{"compound": "thallium(I) chloride", "space_group": "Pm-3m", "method": "B3LYP", "orientation-averaged shear modulus G [GPa]": 5.54, "isotropic Young's modulus [GPa]": 15.2, "effective isotropic Poisson ratio": 0.373, "elastic constant C11 [GPa]": 38.6, "elastic constant C12 [GPa]": 10.6, "elastic constant C13 [GPa]": 10.6, "experiment": "shear modulus = 9.2 GPa, Young's modulus = 25 GPa, Poisson's ratio = 0.33, C11 = 40.1 GPa (single crystal), C12 = 15.5 GPa (cubic, single crystal, 298 K)"}
{"compound": "BaV2O6·H2O", "space_group": "P2_12_12_1", "method": "MS2", "orientation-averaged shear modulus G [GPa]": 17.1, "isotropic Young's modulus [GPa]": 43.6, "effective isotropic Poisson ratio": 0.278, "elastic constant C11 [GPa]": 61.0, "elastic constant C12 [GPa]": 28.5, "elastic constant C13 [GPa]": 22.3}
{"compound": "karrooite (magnesium dititanate)", "space_group": "Cmcm", "method": "BLYP", "orientation-averaged shear modulus G [GPa]": 70.3, "isotropic Young's modulus [GPa]": 183, "effective isotropic Poisson ratio": 0.301, "elastic constant C11 [GPa]": 286, "elastic constant C12 [GPa]": 136, "elastic constant C13 [GPa]": 99.2, "experiment": "Young's modulus = 250 GPa (298 K)"}
{"compound": "otavite (cadmium carbonate)", "space_group": "R-3c", "method": "PBE+D3", "orientation-averaged shear modulus G [GPa]": 33.8, "isotropic Young's modulus [GPa]": 90.9, "effective isotropic Poisson ratio": 0.345, "elastic constant C11 [GPa]": 180, "elastic constant C12 [GPa]": 94.4, "elastic constant C13 [GPa]": 74.0}
{"compound": "C15 Fe2Zr", "method": "HSE06+D3", "orientation-averaged shear modulus G [GPa]": 80.4, "isotropic Young's modulus [GPa]": 201, "effective isotropic Poisson ratio": 0.252, "elastic constant C11 [GPa]": 240, "elastic constant C12 [GPa]": 82.4, "elastic constant C13 [GPa]": 82.4, "experiment": "shear modulus = 73.9 GPa (polycrystal, sound velocities), Young's modulus = 186 GPa (polycrystal, sound velocities), Poisson's ratio = 0.26 (polycrystal, derived from the sound-velocity E and G of Okada et al.)"}
{"compound": "dolomite (calcium magnesium carbonate)", "method": "LDA", "orientation-averaged shear modulus G [GPa]": 48.9, "isotropic Young's modulus [GPa]": 128, "effective isotropic Poisson ratio": 0.303, "elastic constant C11 [GPa]": 226, "elastic constant C12 [GPa]": 81.2, "elastic constant C13 [GPa]": 71.9, "experiment": "shear modulus = 45.7 GPa (dolomite, single crystal, 298 K, isotropic average), Young's modulus = 116.6 GPa (dolomite), Poisson's ratio = 0.293 (295 K, Voigt-Reuss-Hill average of measured elastic constants), C11 = 205 GPa (dolomite), C12 = 71 GPa (ultrasonic), C13 = 57.4 GPa (ultrasonic)"}
{"compound": "tetragonal Pb2CsBr5", "method": "BEEF-vdW", "orientation-averaged shear modulus G [GPa]": 6.95, "isotropic Young's modulus [GPa]": 17.4, "effective isotropic Poisson ratio": 0.254, "elastic constant C11 [GPa]": 23.2, "elastic constant C12 [GPa]": 15.5, "elastic constant C13 [GPa]": 5.8}
{"compound": "D88 pentatitanium trisilicide", "method": "PBE0", "orientation-averaged shear modulus G [GPa]": 111, "isotropic Young's modulus [GPa]": 270, "effective isotropic Poisson ratio": 0.217, "elastic constant C11 [GPa]": 319, "elastic constant C12 [GPa]": 129, "elastic constant C13 [GPa]": 56.0, "experiment": "shear modulus = 96 GPa (single crystal, Hill average of elastic constants measured by resonance), Young's modulus = 225 GPa (Mn5Si3 type), Poisson's ratio = 0.22 (hexagonal D88 (Mn5Si3 type), single crystal, derived from measured single-crystal elastic constants), C11 = 285 GPa (hexagonal Ti5Si3, 298 K), C12 = 106 GPa (single crystal, rectangular parallelepiped resonance), C13 = 53.4 GPa (single crystal, rectangular parallelepiped resonance)"}
{"compound": "L12 Ni3Fe", "method": "vdW-DF3-opt2", "orientation-averaged shear modulus G [GPa]": 101, "isotropic Young's modulus [GPa]": 261, "effective isotropic Poisson ratio": 0.293, "elastic constant C11 [GPa]": 296, "elastic constant C12 [GPa]": 166, "elastic constant C13 [GPa]": 166, "experiment": "C11 = 250.8 GPa (rectangular parallelepiped resonance), C12 = 153.8 GPa (rectangular parallelepiped resonance)"}
{"compound": "fluorite cadmium(II) fluoride", "space_group": "Fm-3m", "method": "r²SCAN", "orientation-averaged shear modulus G [GPa]": 34.7, "isotropic Young's modulus [GPa]": 94.6, "elastic constant C11 [GPa]": 192, "elastic constant C12 [GPa]": 74.6, "elastic constant C13 [GPa]": 74.6, "elastic constant C33 [GPa]": 192, "experiment": "shear modulus = 33.01 GPa (fluorite, 295 K, Hill average of single-crystal constants, ultrasonic pulse), C11 = 186 GPa (fluorite, single crystal, 300 K, ultrasonic), C12 = 68 GPa (fluorite, single crystal, 300 K, ultrasonic)"}
{"compound": "body-centered cubic tungsten", "method": "r2SCANh", "orientation-averaged shear modulus G [GPa]": 178, "isotropic Young's modulus [GPa]": 453, "effective isotropic Poisson ratio": 0.274, "elastic constant C11 [GPa]": 588, "elastic constant C12 [GPa]": 207, "elastic constant C13 [GPa]": 207, "experiment": "shear modulus = 158 GPa, Young's modulus = 407 GPa (bcc, 293 K), Poisson's ratio = 0.28 (bulk), C11 = 501 GPa (bcc), C12 = 198 GPa (bcc, single crystal, 298 K)"}
{"compound": "filled skutterudite Os4CeP12", "method": "PBE", "orientation-averaged shear modulus G [GPa]": 120, "isotropic Young's modulus [GPa]": 293, "effective isotropic Poisson ratio": 0.223, "elastic constant C11 [GPa]": 340, "elastic constant C12 [GPa]": 93.7, "elastic constant C13 [GPa]": 93.7}
{"compound": "titanium tin carbide MAX phase", "method": "PBEsol", "orientation-averaged shear modulus G [GPa]": 101, "isotropic Young's modulus [GPa]": 248, "effective isotropic Poisson ratio": 0.222, "elastic constant C11 [GPa]": 282, "elastic constant C12 [GPa]": 87.4, "elastic constant C13 [GPa]": 80.2, "experiment": "shear modulus = 83.9 GPa, Young's modulus = 207.4 GPa, Poisson's ratio = 0.24"}
{"compound": "rutile manganese difluoride", "method": "r²SCAN", "orientation-averaged shear modulus G [GPa]": 29.3, "isotropic Young's modulus [GPa]": 79.8, "effective isotropic Poisson ratio": 0.364, "elastic constant C11 [GPa]": 110, "elastic constant C12 [GPa]": 89.8, "elastic constant C13 [GPa]": 80.1, "experiment": "shear modulus = 29.99 GPa (rutile, 293 K, Hill average of single-crystal constants, pulse ultrasonic), Poisson's ratio = 0.341 (rutile, 300 K, Hill average of single-crystal constants, pulse ultrasonic), C11 = 101.9 GPa (295 K, average of earlier room-temperature measurements), C12 = 81.6 GPa (rutile, single crystal, ultrasonic light diffraction), C13 = 71 GPa (rutile, single crystal, resonance frequency)"}
{"compound": "inverse spinel NFO", "space_group": "Imma", "method": "optB86b-vdW", "orientation-averaged shear modulus G [GPa]": 60.0, "isotropic Young's modulus [GPa]": 162, "effective isotropic Poisson ratio": 0.352, "experiment": "NiFe2O4 (Fd-3m): Young's modulus = 180 GPa, Poisson's ratio = 0.327 (polycrystal, 298 K); NiFe2O4 (trevorite, Fd-3m): shear modulus = 71.3 GPa (ultrasonic)"}
{"compound": "PbFCl-type strontium chlorofluoride", "method": "PBE0", "orientation-averaged shear modulus G [GPa]": 25.2, "isotropic Young's modulus [GPa]": 64.8, "effective isotropic Poisson ratio": 0.286, "elastic constant C11 [GPa]": 88.7, "elastic constant C12 [GPa]": 26.2, "elastic constant C13 [GPa]": 39.0, "experiment": "C11 = 93.8 GPa (ultrasonic and Brillouin scattering), C12 = 29.6 GPa (ultrasonic and Brillouin scattering)"}